Simulation summary

| Compound | Space group | Case | experiment | Theory | Remark | Result |
|---|---|---|---|---|---|---|
| AuScGe | P6_3mc | - | volume = 18.34 Å³/atom (diffraction) | PET-OMAD-S (machine-learned potential) | - | volume per atom 18 Å^3/atom |
| ordered Hf0.5Ti0.5O2 | I-4m2 | uniaxially strained by +3% along [001] | - | PBEsol | doubtful | lowest optical phonon frequency at Γ (imaginary shown as negative) -60.49 cm-1 |
| AgAlO2 (silver aluminum oxide) | Pna2_1 | +1.2% (010) biaxial strain | unstrained AgAlO2 (Pna21): volume = 12.73 Å³/atom (diffraction) | MACE-MPA-0 (machine-learned potential) | - | volume per atom 13 Å^3/atom |
| CuInH2O2 | P-4m2 | - | - | PBE | - | formation energy -0.5 eV/atom |